Simulation summary

At the hybrid DFT (HSE06) level, BeHF [P-1, triclinic] shows a computed energy band gap of 7.30 eV.
At the hybrid DFT (HSE06) level, Y(CO3)(OH)·H2O [Cc, monoclinic] shows a computed energy band gap of 7.14 eV.
According to DFT (r2SCAN), CeFe2Si2 [I4/mmm, tetragonal] has a computed energy band gap of 0.00 eV.
At the hybrid DFT (HSE06) level, LiCaF3 [Pnma, orthorhombic] shows a computed energy band gap of 10.38 eV.
According to hybrid DFT (HSE06), Na2AuAs [P3121, trigonal] has a computed energy band gap of 1.59 eV.
At the DFT (r2SCAN) level, MgAu4As2 [R-3m] shows a computed energy band gap of 0.83 eV.
According to HSEsol, CaGa2As2 [R-3m, rhombohedral] has a computed energy band gap of 0.36 eV.
According to hybrid DFT (HSE06), CsRb2KS4 [P31m, trigonal] has a computed energy band gap of 2.67 eV.
At the DFT (r2SCAN) level, skutterudite rhodium triphosphide shows a computed energy band gap of 0.00 eV.
According to HSEsol, Cu2CdHfTe4 [I-42m, tetragonal] has a computed energy band gap of 1.51 eV.
At the r2SCAN+rVV10 level, RaAl2Te4 [P4/nbm, tetragonal] shows a computed energy band gap of 2.02 eV.
When RbVO3 (Pbcm) is measured, the band gap is 3.1 eV (powder, 295 K, diffuse reflectance). At the DFT (r2SCAN) level, rubidium metavanadate (RbVO3) [Pbcm, orthorhombic] shows a computed energy band gap of 3.45 eV.